[BEEF-vdW] rock-salt RbBr (Fm-3m): Γ-point TO mode frequency = 78.6 cm^-1 [measured: zone-centre TO phonon = 92.5 cm⁻¹ (NaCl type, infrared absorption)]
[HSE] Ti2GeC MAX phase: volume per atom = 13.1 Å^3/atom
[G0W0 and the Wannier-Mott model, for the lowest exciton, which may be dark or indirect] Mg2GeSe4 (Pnma), on the r2SCAN structure (remark: estimated for the indirect exciton, with the direct one at 3.04 eV, and with the binding by the Wannier–Mott model): calculated optical band gap = 2.90 eV [measured: band gap = 2.02 eV (orthorhombic, single crystal)]
[r2SCAN0] rock-salt LaSb (Fm-3m): unit cell dimension a = 6.553 Å [measured: a = 6.475 Å (NaCl type)]
[SCAN] α-stannous oxide (No. 129): unit cell dimension a = 3.803 Å, c-axis lattice parameter = 4.883 Å [measured: a = 3.796 Å (litharge type (B10))]
[B3LYP] cubic uranium trialuminide (No. 221): volume per atom = 20.6 Å^3/atom [measured: volume = 19.23 Å³/atom (diffraction)]
[PET-OMAD, harmonic, on a structure that the potential relaxed and DFT didn't] CsCl-type TlBr (Pm-3m): Γ-point TO mode frequency = 39.4 cm^-1 [measured: zone-centre TO phonon = 43 cm⁻¹ (infrared reflectivity oscillator fit)]
[PBE+U] orthorhombic cobalt(II) orthosilicate (No. 62): elastic constant C33 = 266 GPa, elastic constant C44 = 49.6 GPa, elastic constant C66 = 33.0 GPa
[vdW-DF3-opt2] V2CAs MAX phase: site-resolved spin magnetic moment of V = 0.00 Bohr magnetons
[HSEsol] cubic ytterbium arsenide (No. 225): site-resolved spin magnetic moment of Yb = 0.95 Bohr magnetons [measured: ordered moment = 0.85 μB (rock salt, for Yb, earlier experiment)]
[revPBE+D3] iseite (Mn2Mo3O8) (remark: D3 may have made this false): heat of formation = -1.75 eV/atom
[HSE] monoclinic dithallium tritelluride (No. 9): volume per atom = 36.5 Å^3/atom [measured: volume = 32.91 Å³/atom (diffraction)]
[OFR2] Mo (Im-3m): polycrystalline shear modulus G = 125 GPa, Young's modulus of a randomly oriented polycrystal = 326 GPa, isotropic Poisson's ratio = 0.305, elastic constant C11 = 491 GPa, elastic constant C12 = 172 GPa, elastic constant C13 = 172 GPa [measured: shear modulus = 125 GPa (polycrystal, 293 K), Young's modulus = 324 GPa (wire), Poisson's ratio = 0.31 (polycrystal, arc-cast), C11 = 460 GPa (bcc, single crystal, 298 K), C12 = 176 GPa (bcc, single crystal, 298 K)]
[BLYP] monoclinic lithium triniobate (No. 14): unit cell dimension a = 7.697 Å, lattice parameter b = 5.110 Å, c-axis lattice parameter = 15.665 Å, angle between the a and c axes = 106.40 degrees [measured: a = 7.459, b = 5.034, c = 15.27 Å (crystal structure determination, on the paper's own axes)]
[RPBE] orthorhombic copper germanate (remark: it relaxed far from the starting structure): unit cell dimension a = 10.062 Å, lattice parameter b = 3.008 Å, c-axis lattice parameter = 6.015 Å [measured: a = 8.5, b = 2.93, c = 4.8 Å (diffraction, on the paper's own axes)]
[HSE] antifluorite sodium selenide (No. 225): calculated E_g = 2.98 eV
[rev-vdW-DF2] CdI2-type cobalt bromide: elastic constant C33 = 28.8 GPa, elastic constant C44 = 7.3 GPa, elastic constant C66 = 14.3 GPa
[revPBE] orthorhombic europium trifluoride (remark: it relaxed far from the starting structure): unit cell dimension a = 6.401 Å, lattice parameter b = 7.149 Å, c-axis lattice parameter = 5.134 Å [measured: a = 6.623, b = 7.018, c = 4.396 Å (293 K, X-ray diffraction, on the paper's own axes)]
[r2SCAN+rVV10] monoclinic phosphorus pentaselenide (No. 14): heat of formation = -0.03 eV/atom
[RPBE] B4C (Cm): B_0 = 230 GPa [measured: B4C (R-3m): bulk modulus = 253.7 GPa (298 K)]
[BLYP] diamond cubic silicon (No. 227): NAC-corrected ω_max at Γ = 490 cm^-1 [measured: zone-centre LO phonon = 64 meV (298 K)]
[HISS] orthorhombic Cs2CuNbSe4 (No. 70), lattice parameters and atomic positions from r2SCAN+rVV10: calculated E_g = 2.84 eV
[PBE+D3] zinc-blende BP (F-43m): P-wave velocity = 11.4 km s⁻¹, transverse sound velocity = 7.45 km s⁻¹, Debye temperature θ_D = 1076 K [measured: Debye temperature = 985 K]
[vdW-DF3-opt2] tarapacaite (potassium chromate(VI)): heat of formation = -2.19 eV/atom [measured: formation enthalpy = -1403.7 kJ/mol (298 K)]